DFT-r2SCAN gives the (110) surface of Zr5Cu4 (I4/mmm) a WF of 3.7 eV.

DFT-r2SCAN predicts that the (001) surface of V2SiO5 (Fddd) has a γ$_{surf}$ of 1.4 J m⁻².

DFT-r2SCAN gives TaMo (Imma) a rigidity modulus of 97 GPa and an elastic modulus of 257 GPa.

DFT-r2SCAN gives TaVP$_{4}$ (C2/m) a calculated band gap of 0.0 eV.

Boltzmann equation in PET-MAD, on a structure that the potential relaxed and DFT didn't gives ZrGeO$_{4}$ (I4$_{1}$/a) (temperature: 300) a mean lattice thermal conductivity κ$_{L}$ at 300 K (BTE, machine learning potential) of 12.89 W/(m·K), a largest eigenvalue of the κ$_{l}$ tensor at 300 K (MLIP + BTE) of 14.97 W/(m·K), a phonon thermal conductivity κ$_{ph}$ in the direction where it is lowest, from the Boltzmann equation with an ML potential at 300 K of 8.71 W/(m·K), a κ$_{L}$ anisotropy (max/min) at 300 K from the phonon BTE with an ML potential of 1.72, a MLIP-BTE average κ$_{lat}$ at 300 K with no isotope scattering of 13.19 W/(m·K) and a MLIP-predicted mean relative line width of the phonon modes at 300 K from the Peierls-Boltzmann equation of 1.10 %.

DFT-HSE06 gives GeOF2 (C2/c) a calculated band gap of 4.6 eV.

r²SCAN+rVV10 predicts that the Tl$_{3}$AsSe$_{3}$ (11$\bar{2}$0) surface (R3m) has a γ$_{surf}$ of 0.4 J m⁻².

Boltzmann equation in r²SCAN+U gives KFePtO4 (Pnma) a wave-like tunneling fraction of the lattice thermal conductivity at 300 K from the Boltzmann transport equation with r2SCAN+U of 3.49 % and a mean relative phonon linewidth at 300 K (r2SCAN+U) of 1.6 %.

r²SCAN+rVV10 gives Cd4SbP3 (Pc) an E$_{form}$ of -0.1 eV/atom.

DFT-r2SCAN gives B$_{2}$P$_{2}$O$_{7}$F$_{2}$ (C2) an E$_{form}$ of -2.5 eV/atom.

DFT-PBEsol gives CoCuBe$_{4}$ (F$\bar{4}$3m) a total magnetic moment per atom of 0.0 μB/atom.

r²SCAN+rVV10 gives Rb$_{7}$NbBi$_{2}$Sb$_{2}$ (P2$_{1}$) (temperature: 300) a lattice thermal conductivity along the c axis at 300 K (BTE, r2SCAN) of 0.27 W/(m·K).

DFT-r2SCAN gives the ZnTiN$_{2}$ (110) surface (Pna2$_{1}$) a γ$_{surf}$ of 1.7 J m⁻².

r²SCAN+rVV10 gives Bi$_{6}$CdTe$_{4}$ (P$\bar{3}$m1) a bulk modulus K of 33 GPa.

r²SCAN+U predicts that YCu$_{3}$O$_{6}$ (C2/c) has an E$_{form}$ of -1.3 eV/atom.

DFT-r2SCAN predicts that the 4H-Ge (10$\bar{1}$0) surface has a γ$_{surf}$ of 1.1 J m⁻². When Ge (Fd-3m) is measured, the surface energy is 1.06 J/m² ({111} implied).

r²SCAN, with independent particles gives Sr$_{2}$AuGe$_{3}$ (P6/mmm) a k$_{film}$(365 nm) of 2.30 and a Re(ñ) of the film at 365 nm of 2.67.

r²SCAN+rVV10 predicts that Ac5Sn3O (P63/mcm) has an E$_{form}$ of -1.3 eV/atom.

phonons alone in r²SCAN, at 300 K gives Ti3BeB5 (P-62m) (spin-orbit: if heavy) an intrinsic (phonon-limited) resistivity ρ at 300 K of 7.91 μΩ cm and an electron λ$_{mfp}$ (300 K, r2SCAN, any SOC correction applied) of 19.2 nm.

r²SCAN+rVV10 predicts that the (0001) surface of Hg9Al2Ge4F24 (P-3) has a γ$_{surf}$ of 0.3 J m⁻².

DFT-r2SCAN predicts that PrNi2 (Fd-3m) (remark: 4f moments left out) has a total magnetic moment per atom of 0.0 μB/atom.

DFT-r2SCAN predicts that Pt$_{3}$Te$_{26}$ (C2/m) (wavelength: 633, thickness: 10) has a smallest eigenvalue of the plasma frequency tensor of 0.68 eV, an intermediate-to-maximum principal plasma frequency ratio of 0.95, a reflectivity at 633 nm of 57 %, a plasmonic figure of merit −ε′/ε″ at 633 nm of 0.29, a L* colour parameter of 80 and a CIELAB a* of -1.

r²SCAN, with a whole hole predicts that TaNbO2 (R-3m) (element: O, hole: whole) has a position of the first maximum in the first derivative of the full-core-hole O K-edge XAS spectrum of 532.0 eV, a full-core-hole first-peak position in O 1s XAS of 532.6 eV, a X-ray absorption cross section at the first maximum of the oxygen K edge in the full-core-hole approximation of 0.841 Mb and an energy of the strongest O K-edge peak (full core hole) of 538.1 eV.

r²SCAN, at 300 K with vibrations gives BaLaGaO$_{4}$ (P2$_{1}$2$_{1}$2$_{1}$) an equilibrium volume at 300 K (r2SCAN + phonons) of 15.55 Å³ per atom. Experiment gives BaLaGaO4 (P212121) a volume of 15.42 Å³/atom (diffraction).